DFT results

[SevenNet-l3i5 (machine-learned potential)] Al2Ge2O7 in C2/m, monoclinic: Voigt–Reuss–Hill shear modulus = 64.62 GPa, Hill-averaged Young's modulus = 170.8 GPa, Poisson's ratio (Hill) = 0.322, longitudinal wave speed c_L in a polycrystal = 7.601 km s⁻¹, polycrystalline shear wave velocity = 3.899 km s⁻¹, θ_D^el = 583.7 K
[DFT-PBEsol] Sc3In2Al2N7 in R-3m, +1% biaxial strain in the (0001) plane: calculated band gap = 0.67 eV
[r2SCAN+rVV10] RuHfY4 in P4/mmm, tetragonal: heat of formation = -0.08 eV per atom
[DFT-HSE06] half-Heusler MgPtSb in F-43m, +1% biaxial strain in the (110) plane, other dimensions held: lowest optical phonon frequency at Γ (imaginary shown as negative) = 129.3 cm⁻¹
[SevenNet-l3i5 (machine-learned potential)] Ag5CaSi in P4/mmm, tetragonal: lowest optical phonon frequency at Γ (imaginary shown as negative) = 33.70 cm⁻¹
[DFT-PBEsol] AlNa2I3 in Immm, orthorhombic (remark: doubtful: it relaxed to a cell whose proportions differ from the given one's by over 8%): static dielectric constant = 19.7
[DFT-HSE06] SrYRu2Ge2 in P4mm: electronic DOS in a window of about ±0.2 eV centered on the Fermi energy = 0.525 states/eV per atom
[PET-OMAD-S (machine-learned potential)] In4PAs3 in I-42m: Voigt–Reuss–Hill shear modulus = 26.89 GPa, Hill-averaged Young's modulus = 69.45 GPa, elastic stiffness c11 = 78.38 GPa, elastic stiffness c12 = 44.10 GPa, elastic stiffness c13 = 44.00 GPa, elastic stiffness c33 = 78.13 GPa
[DFT-PBEsol] YTaB4 in P6/mmm, on the lattice of YVB4: phonon-limited in-plane resistivity ρ_ab at 300 K = 4.958 μΩ cm, phonon-limited resistivity along the c axis at 300 K = 9.996 μΩ cm, electron-phonon coupling constant λ = 0.166, 300 K electron mean free path = 33.59 nm
[DFT-r2SCAN] NaLaOTe in P4/nmm, tetragonal (remark: without LO-TO splitting): maximum zone-center phonon frequency (no LO-TO splitting) = 426 cm⁻¹
[HISS+SOC] GaInYLa in P4mm, tetragonal: electronic DOS in a window of about ±0.2 eV centered on the Fermi energy = 0.462 states/eV per atom, Fermi velocity averaged over the Fermi surface = 5.111 10⁵ m/s
[DFT-HSE06] Au3W2Nb in P4/mmm, tetragonal (remark: doubtful: it includes the strain energy of another functional's geometry): heat of formation = 0.37 eV per atom
[r2SCAN+D3(BJ)-ATM] ScNbO4 in F-43m (remark: doubtful): reciprocal of the direction-averaged inverse hole effective mass = 1.911 m₀
[DFT-r2SCAN] LiMgTlO3 in Imm2: conduction-band effective mass = 0.27 m₀
[DFT-r2SCAN] Al2AuAgO4 in P-3m1, trigonal, 2 + 2 superlattice: directionally averaged lattice thermal conductivity κ_L at 300 K = 36.68 W m⁻¹ K⁻¹, phonon thermal conductivity perpendicular to the c-axis at 300 K = 42.50 W m⁻¹ K⁻¹, lattice thermal conductivity in the c direction at 300 K = 25.06 W m⁻¹ K⁻¹, average κ_L at 300 K (isotopically pure) = 36.90 W m⁻¹ K⁻¹
[DFT-r2SCAN] Rb4HICl2 in Cmmm, orthorhombic: ⟨ε_∞⟩ = 2.469, orientationally averaged refractive index in the long-wavelength limit = 1.571
[r2SCAN+D3(BJ)-ATM] rutile GeO2: ⟨ε_∞⟩ = 4.001, orientationally averaged refractive index in the long-wavelength limit = 2.000, Δn (n_e − n_o) = 0.081; vs measured: electronic permittivity = 4.1 (in the basal plane), refractive index = 2.05 (tetragonal, rutile); GeO2 (hexagonal, P3121): size of the birefringence = 0.04
[N12] Na4OCl2 in I4/mmm: bulk modulus = 30 GPa
[M06-SX] HfS in I41md, tetragonal: calculated minimum direct band gap = 0.585 eV
[DFT-PBEsol] HfSe2 in Pnma (remark: without LO-TO splitting): maximum zone-center phonon frequency (no LO-TO splitting) = 230 cm⁻¹
[DFT-HSE06] ordered MgS0.8Te0.2 in I-4m2, tetragonal, +1% biaxial strain in the (001) plane: calculated band gap = 2.64 eV
[HSE12+SOC] ZrAgKF6 in P312, trigonal: cell volume per atom = 19.2 A^3/atom
[DFT-r2SCAN] Hf2TiB6 in P6/mmm, hexagonal: cell volume per atom = 9.5 A^3/atom
[WC] LaAuZn2Sn in I4mm: lowest optical phonon frequency at Γ (imaginary shown as negative) = 31.33 cm⁻¹